SrYInSnO6 (space group R3)
functional: hybrid DFT (HSE06)
theoretical band gap Eg: 4.0 eV

AuGaTe2 (space group P1)
functional: CAM-B3LYP
theoretical band gap Eg: 3.2 eV

SrSbO2Cl (space group Cmcm)
functional: PBEsol0
theoretical band gap Eg: 4.8 eV

Ag2InGaSeTe3 (space group P1)
functional: HISS+SOC
theoretical band gap Eg: 1.3 eV

Zr4CoAg (space group P4/mmm)
functional: hybrid DFT (HSE06)
theoretical band gap Eg: 0.0 eV

AgIn2BiS2 (space group I-4m2)
functional: PBEsol+D3(BJ)
theoretical band gap Eg: 0.0 eV

Lu2BiAsO8 (space group C2), -2.4% biaxial strain parallel to (001)
functional: hybrid DFT (HSE06)
theoretical band gap Eg: 3.2 eV

GeVTe3 (space group R-3), in the unit cell of GeCrTe3
functional: hybrid DFT (HSE06)
remark: doubtful
theoretical band gap Eg: 0.9 eV

Mn8CN (space group Fm-3m)
functional: hybrid DFT (HSE06)
theoretical band gap Eg: 0.0 eV

ordered CaS0.5Se0.5 (space group R-3m), under uniaxial strain of +1.5% in the [0001] direction, other dimensions fixed
functional: hybrid DFT (HSE06)
theoretical band gap Eg: 3.1 eV

Cs2PbSeSO8 (space group R3m)
functional: GW (G₀W₀@r²SCAN)
theoretical band gap Eg: 6.4 eV

MgIr2Sn2 (space group P-3m1), under biaxial strain of +1.5% in the (11-20) plane, other dimensions fixed
functional: hybrid DFT (HSE06)
theoretical band gap Eg: 0.0 eV

CsCl-type NiMn, under uniaxial strain of +1.6% in the [110] direction, other dimensions fixed
functional: hybrid DFT (HSE06)
theoretical band gap Eg: 0.0 eV
measured: unstrained NiMn (L1_0, P4/mmm): band gap = 0 eV (a metal, no gap)

Rb2TaNbS6 (space group Imm2)
functional: hybrid DFT (HSE06)
remark: doubtful: the cells may differ in a second way, such as a distortion that only some of them made, so their differences needn't come from the stated change
theoretical band gap Eg: 2.3 eV

SnSi5C6 (space group Pmm2)
functional: EV93
theoretical band gap Eg: 1.0 eV

CdZrSeO6 (space group P312)
functional: GW (G₀W₀@r²SCAN)
theoretical band gap Eg: 3.3 eV

MgIrPtZn (space group F-43m)
functional: hybrid DFT (HSE06)
theoretical band gap Eg: 0.0 eV

Sr4SbBr5 (space group C2/m)
functional: r²SCAN+D3(BJ)-ATM
theoretical band gap Eg: 1.8 eV

TiAg2 (space group P4/nmm)
functional: hybrid DFT (HSE06)
theoretical band gap Eg: 0.0 eV

InGa2Sb3 (space group Pmm2)
functional: HISS
theoretical band gap Eg: 0.7 eV

MgHfPd2 (space group Fm-3m)
functional: HSE12+SOC
theoretical band gap Eg: 0.0 eV

CsNCO (space group R3m)
functional: hybrid DFT (HSE06)
theoretical band gap Eg: 5.5 eV

NiB (space group Cmcm), +4.5% shear, axes [010] and [100]
functional: BEEF-vdW
theoretical band gap Eg: 0.0 eV
measured: unstrained NiB (Cmcm): band gap = 0 eV (metallic, no gap)

WTe2 (space group R3m)
functional: hybrid DFT (HSE06)
theoretical band gap Eg: 1.2 eV
measured: WTe2 (Pmn21): band gap = 0.07 eV (nanostructure, 1 layer, micro-focus laser ARPES at 30-40 K)

1T-HfSe2 (space group P-3m1), -0.5% uniaxial strain along [11-20]
functional: DFT (LDA)
theoretical band gap Eg: 0.4 eV
measured: unstrained HfSe2 (P-3m1): band gap = 1.1 eV

LuInAl2O6 (space group P-3m1)
functional: mBEEF
theoretical band gap Eg: 3.4 eV

MgGeZn2S2O2 (space group Pmm2)
functional: DFT (r2SCAN)
theoretical band gap Eg: 2.0 eV

SrC2 (space group C2/m), in the unit cell of CaC2
functional: GW (G₀W₀@r²SCAN)
theoretical band gap Eg: 3.7 eV

KRb2InF4 (space group Pm)
functional: hybrid DFT (HSE06)
theoretical band gap Eg: 3.9 eV

Pd3In (space group Pm-3m), +1.6% uniaxial strain along [110]
functional: hybrid DFT (HSE06)
theoretical band gap Eg: 0.0 eV

RbCdBiI6 (space group P312), at 6 GPa
functional: DD-PBE0
theoretical band gap Eg: 3.6 eV

ordered AlAs0.25Sb0.75 (space group P-4m2), -1% strain applied along the [100] axis
functional: HLE17
theoretical band gap Eg: 1.4 eV